formula & space group & case & theory & remark & result & lab value \\
\hline
rutile germania & P4$_{2}$/mnm & +1.5% biaxial strain in the (001) plane & GGA-PBEsol & - & elastic stiffness coefficient c$_{33}$ 540.1 GPa; elastic stiffness coefficient c$_{44}$ 130.8 GPa; strain energy per atom 4.316 meV atom⁻¹; avg. in-plane stress (+ = tension) 4.843 GPa; ν$_{H}$ 0.240; speed of sound (longitudinal, polycrystalline) 7.795 km s⁻¹ & unstrained GeO2 (P42/mnm): C33 599.4 GPa (single crystal, ultrasonics), C44 161.5 GPa (single crystal, ultrasonics); unstrained GeO2 (rutile, P42/mnm): Poisson's ratio 0.256 (293 K, Hill average of single-crystal elastic constants, ultrasonic pulse), longitudinal speed of sound 8.56 km/s (298 K) \\
InZnSb & P4/nmm & - & LDA (VWN) & - & D(E) averaged from about 0.2 eV below to about 0.2 eV above E$_{F}$ 0.362 states/eV per atom & - \\
3C-silicon carbide & F$\bar{4}$3m & +1.5% biaxial strain in the (110) plane & HSE06@PBE & - & calculated smallest valence-to-conduction band gap at the same k-point 5.530 eV & unstrained SiC (3C, F-43m): smallest direct gap 5.8 eV (X5v-X1c critical point transition, assigned with band calculation, reflectivity) \\
AlB2-type hafnium diboride & - & at 7.5 GPa & GGA-PBE & - & D(E) averaged from about 0.2 eV below to about 0.2 eV above E$_{F}$ 0.098 states/eV per atom; direction-averaged Drude plasma frequency 4.803 eV; intraband plasma energy for polarisation parallel to the basal plane 4.883 eV; c-axis unscreened plasma energy 4.637 eV; ⟨ρλ⟩ (orientational average) 21.19 10⁻¹⁶ Ω m²; ab-plane ρ × λ 20.56 10⁻¹⁶ Ω m² & - \\
CsCl-type YZn & - & - & GGA-PBEsol & without LO-TO splitting & highest optical phonon frequency at Γ 148 cm^-1 & - \\
CoCuAg2 & Fm-3m & - & GGA-PBEsol & - & magnetic moment 0.38 μB per atom & - \\
ZrSiC$_{2}$ & R3m & +2.25% uniaxial strain along [0001] & GGA-PBEsol & - & hole eff. mass (directional harmonic avg.) 0.757 m_0; elastic stiffness coefficient c$_{11}$ 287.8 GPa; elastic stiffness coefficient c$_{12}$ 88.47 GPa; elastic stiffness coefficient c$_{13}$ 80.00 GPa; elastic stiffness coefficient c$_{33}$ 341.0 GPa & - \\
alpha-tin & Fd$\bar{3}$m & -2% biaxial strain in the (001) plane & GGA-PBE & - & calculated bandgap 0.00 eV & unstrained Sn (α, Fd-3m): band gap 0.0 eV (0 K) \\
rock-salt calcium selenide & - & - & AM05 & - & electron effective mass m* 0.38 m_0 & - \\
MgZnO$_{2}$ & P4/mmm & - & PBEsol+D3(BJ) & - & atomic volume 9.3 Å3/atom & - \\
TaRuCo$_{2}$ & P4/mmm & - & SevenNet-l3i5 (machine-learned potential) & - & E$_{form}$ -0.23 eV atom⁻¹ & - \\
spinel magnesium orthosilicate & - & +1.6% uniaxial strain along [001] & rigid-ion Morse (force field) & - & atomic volume 9.7 Å3/atom & unstrained Mg2SiO4 (Fd-3m): volume 9.36 Å³/atom (diffraction) \\